Computed values

Task: estimate the r2SCAN result for Au1 Ce1 Rh2 [Fm-3m].
Answer: density 12.70 g/cm³, energy above competing phases 143 meV/atom, cohesive energy 5.12 eV/atom and states at Fermi level 0.56 per eV per atom

Q: What does RPA, on RPBE's structures give for the (0001) face of V2SnC MAX phase (sites: 1)?
A: The adsorption energy of H in the RPA is -1.05 eV.

Task: estimate the a learned potential, on slabs that it relaxed and DFT didn't result for stannite Cu2CdGeSe4.
Answer: mean surface energy of the equilibrium shape, from slabs that a learned potential relaxed and DFT didn't 0.56 J/m², share of the equilibrium shape on its main form of face, from slabs that a learned potential relaxed and DFT didn't 36 %, flatness of the equilibrium shape, from slabs that a learned potential relaxed and DFT didn't 1.521, elongation of the equilibrium shape, from slabs that a learned potential relaxed and DFT didn't 1 and sphericity of the equilibrium shape, from slabs that a learned potential relaxed and DFT didn't 0.92

Task: estimate the r²SCAN+rVV10 result for Ba1 Ge2 Pd1 [Cmcm].
Answer: density 6.97 g/cm³, energy above competing phases 30 meV/atom, cohesive energy 4.36 eV/atom and states at Fermi level 0.57 per eV per atom

Task: estimate the derived from a search for surface states (r²SCAN) result for In3GaO6 [R-3] (remark: may differ on a face or cut of like energy).
Answer: share of the crystal's semilocal gap that the face keeps 49 %

Task: estimate the r2SCAN result for Ge1 O8 Si3 [Immm].
Answer: formation energy -2.58 eV/atom

Q: What does r²SCAN+rVV10 give for Sb1 Sn2 Te4 [C2/m]?
A: The magnetic moment is 0.00 μB/atom.

Task: estimate the r²SCAN+rVV10 result for Y2Ni4GaGe3 [P-4m2].
Answer: shear modulus 57 GPa and Young's modulus 149 GPa

Q: What does r²SCAN+rVV10, without spin-orbit coupling, at 300 K give for YAg3Te3 [R-3]?
A: The density-of-states mass of the electrons is 0.40 mₑ and the density-of-states mass of the holes is 0.89 mₑ.

Q: What does r2SCAN give for F at infinite dilution in N2 Ta1 Y1 [Pnma]?
A: The heat of solution of F on N's site is -2.86 eV, the heat of solution of F on N's site at saturation is 2.59 eV and the change of volume by one atom of F on N's site is 0.7 Å³.

Task: estimate the r²SCAN+rVV10 result for orthorhombic perovskite NaZnF3.
Answer: magnetic moment 0.00 μB/atom

Task: estimate the r2SCAN result for clinokurchatovite CaMgB2O5.
Answer: formation energy -2.97 eV/atom

Task: estimate the HSEsol result for KTiTaO5 [Pnma].
Answer: calculated least direct gap 4.89 eV, density 5.24 g/cm³ and energy above competing phases 27 meV/atom

Q: What does r2SCAN give for the (100) face of antiperovskite Ti3InC [Pm-3m]?
A: The adsorption energy of F by r2SCAN is -2.51 eV.

Task: estimate the r2SCAN result for the (013) face of Mg4 Ni1 Sn1 [Immm] (spin-paired calculation).
Answer: work function 3.52 eV

Task: estimate the RPBE result for the (53-1) surface of Ni4B3 [C2/c] (no spin).
Answer: surface energy 1.88 J/m2

Task: estimate the r2SCAN result for Co5 Ta3 [Cmcm].
Answer: formation energy -0.11 eV/atom

Q: What does r2SCAN give for the (100) face of Co1 Ge1 Mn2 [Imm2]?
A: The surface energy is 1.58 J/m2.

Q: What does an estimate of Ce³⁺'s light (r²SCAN+U ΔSCF and a learned potential's force constants) give for Al1 Gd3 O6 [Cmc2_1]?
A: The estimated Stokes shift of Ce³⁺ is 0.45 eV and the estimated width of each of Ce³⁺'s two emission bands at 300 K is 280 meV.

Task: estimate the r2SCAN result for the (10-11) face of In1 Ru4 Zr3 [R-3m].
Answer: surface energy 2.37 J/m2

Q: What does PBEsol give for Ir3 Si1 [I4/mcm]?
A: The magnetic moment is 0.00 μB/atom.

Q: What does LDA give for Co2 Mg3 Nd4 [P2/m]?
A: The shear modulus is 23 GPa and the Young's modulus is 59 GPa.

Q: What does r2SCAN give for Ca1 Ni3 [R-3m]?
A: The surface energy of the lowest termination of the easiest face is 0.91 J/m² and the work function of the lowest termination of the easiest face is 2.07 eV.

Task: estimate the r²SCAN+rVV10 result for Nd(HCO2)3 [R3m].
Answer: density 3.56 g/cm³ and energy above competing phases 110 meV/atom

Task: estimate the r²SCAN+rVV10 result for Hf2 O7 Sr3 [Pbcn].
Answer: magnetic moment 0.00 μB/atom

Task: estimate the r²SCAN+rVV10 result for a copper interstitial defect in Cd1 Mg3 Se4 [P-43m].
Answer: volume that one added Cu atom takes up 15.1 Å³ and change of the cell's net moment with one Cu atom added 0.00 μB

Q: What does r2SCAN give for H6 La1 Na1 Os1 [F-43m]?
A: The volume is 10.9 Å³/atom.

Q: What does r²SCAN+rVV10 give for HgBeS2 [I-42d]?
A: The magnetic moment is 0.00 μB/atom.

Q: What does PBEsol give for Ga2 Mg1 N4 Si1 [Pmn2_1]?
A: The shear modulus is 104 GPa and the Young's modulus is 262 GPa.

Task: estimate the r2SCAN result for Ca(OH)2-II.
Answer: volume 9.5 Å³/atom
As measured, Ca(OH)2 (P-3m1) has a volume of 10.96 Å³/atom (diffraction).

Task: estimate the the study of a defect in HSE06 (with r²SCAN's lattice and size correction) result for an aluminum-for-silicon substitution in moganite (SiO2).
Answer: defect's donor level by HSE06, below the conduction-band bottom 7.72 eV, defect's acceptor level by HSE06, above the valence-band top 1.42 eV and defect's deepest level by HSE06, from the nearer band edge 1.42 eV

Task: estimate the r2SCAN result for the (100) face of Mn1 Pt1 Zn2 [Pmmn].
Answer: work function 4.70 eV